Simulation summary

| formula | symmetry | case | theory | result | experiment |
|---|---|---|---|---|---|
| tetragonal Co2VO4 | I4_1/amd, No. 141 | - | r2SCAN+U+rVV10 | largest atomic moment 2.59 μB; magnetisation 0.80 T | Co2VO4 (spinel, Fd-3m): saturation moment per atom = 0.03 μB |
| Cs2Hg3Te4 | Ibam | - | r2SCAN+rVV10 | bulk modulus 21 GPa | - |
| cubic Ra2ScNbO6 | Fm-3m, No. 225 | - | DFT-HSE06 | theoretical least direct gap 4.25 eV | - |
| tetragonal K3V(O2)4 | I-42m, No. 121 | - | DFT-r2SCAN | mass that the first step gives off as O2 13.5 % | - |
| cubic VF3 | Fd-3m, No. 227 | - | DFT-r2SCAN | theoretical least direct gap 0.35 eV | - |
| Lu2Mg17 | R-3m | - | DFT-r2SCAN | formation energy 0.03 eV per atom | - |
| tetragonal Sr2CuInO3S | P4/nmm, No. 129 | - | DFT-HSE06 | volume 16.3 Å³ per atom | - |
| rhombohedral Bi2Se3 | - | - | DFT-PBE | magnetic moment 0.00 μB per atom | - |
| FeOCl | Pmmn | double counting: following, kelvin: 600 | PBEsol+DMFT at 600 K, paramagnetic | gap of the paramagnet by DMFT 4.1 eV; paramagnet's largest lasting local moment along one axis by DMFT 4.7 μB; largest instantaneous local moment along one axis by DMFT 4.74 μB | FeOCl (Pmmn): band gap = 1.9 eV |
| orthorhombic FeOBr | Pmmn, No. 59 | - | r2SCAN+rVV10 | volume 17.8 Å³ per atom | - |
| rhombohedral GdScF6 | R-3, No. 148 | - | r2SCAN+rVV10 | largest atomic moment 6.84 μB; magnetisation 0.66 T; lead of parallel spins over the best other order 0.0 meV per magnetic atom | - |
| tetragonal NaAlF4 | P4/mbm, No. 127 | - | DFT-r2SCAN | formation energy -3.52 eV per atom | - |
| Li2WO4-IV | - | - | DFT-PBE | formation energy -2.23 eV per atom | Li2WO4 (trigonal, R-3): formation enthalpy = -1604 kJ/mol |
| Nb2FeSi2 | C2/m | - | DFT-r2SCAN | largest atomic moment 1.15 μB; magnetisation 0.00 T; size of the spin polarisation at Fermi level 0.0 %; lead of parallel spins over the best other order -31 meV per magnetic atom | - |
| BaGeO2 | C2/c | - | DFT-r2SCAN | formation energy -2.17 eV per atom | - |
| orthorhombic Sn4SCl6 | Imm2, No. 44 | - | HSEsol | theoretical least direct gap 2.65 eV; density 4.13 g/cm³; energy above competing phases 35 meV/atom | - |
| hexagonal AgMnF3 | P6_3/mmc, No. 194 | - | r2SCAN+U | largest atomic moment 4.06 μB; magnetisation 0.00 T; lead of parallel spins over the best other order -15.3 meV per magnetic atom | - |
| tetragonal CaZn2Al2 | I4/mmm, No. 139 | - | DFT-r2SCAN | density 3.93 g/cm³; cohesive energy 2.78 eV/atom; states at Fermi level 0.34 per eV per atom | - |
| orthorhombic MgCoGa | Pnma, No. 62 | - | DFT-r2SCAN | magnetic moment 0.00 μB per atom | - |
| rhombohedral Fe2CoPd | R-3m, No. 166 | - | DFT-r2SCAN | density 9.05 g/cm³; energy above competing phases 223 meV/atom; cohesive energy 4.50 eV/atom; states at Fermi level 0.95 per eV per atom | - |
| NaMg2AlS4 | Cm | - | r2SCAN+rVV10 | density 2.70 g/cm³; energy above competing phases 61 meV/atom; cohesive energy 4.10 eV/atom | - |
| rhombohedral Ca2Pd6Cd11 | R-3m, No. 166 | - | DFT-r2SCAN | density 8.44 g/cm³; cohesive energy 2.52 eV/atom; states at Fermi level 0.54 per eV per atom | - |
| orthorhombic Y2Mg2S5 | Cmcm, No. 63 | - | r2SCAN+rVV10 | density 3.43 g/cm³; energy above competing phases 36 meV/atom; cohesive energy 5.15 eV/atom | - |
| cubic TcAl12 | Im-3, No. 204 | - | DFT-r2SCAN | theoretical band gap 0.00 eV | - |
| NaZnPO4 | Cmcm | - | DFT-PBEsol | volume 11.7 Å³ per atom | NaZnPO4 (P21/c): volume = 12.75 Å³/atom (diffraction) |
| cubic RuIrP | F-43m, No. 216 | - | DFT-r2SCAN | bulk modulus 283 GPa | - |
| EuGd2O4 | Cmcm | - | DFT-PBE | magnetic moment 1.01 μB per atom | EuGd2O4 (Pnma): saturation moment per atom = 3 μB (powder, in a saturating field, DC magnetization down to 2 K) |
| CuPN2 | P41 | no spin | DFT-PBE | formation energy -0.01 eV per atom | - |
| triclinic NaCl | P-1, No. 2 | - | DFT-r2SCAN | formation energy -2.00 eV per atom | NaCl (Fm-3m): formation enthalpy = -411 kJ/mol (298 K, thermochemical table) |
| CaNiSi2O6 clinopyroxene | - | - | r2SCAN+U | magnetic moment 0.00 μB per atom | - |
| monoclinic AuTeI | P2_1/c, No. 14 | - | vdW-DF-cx | theoretical band gap 0.35 eV | optical gap = 0.9 eV (approximate value, spectral reflectance) |
| monoclinic LaHfNbO6 | C2, No. 5 | - | DFT-PBE | density 6.56 g/cm³; energy above competing phases 56 meV/atom; cohesive energy 7.24 eV/atom | - |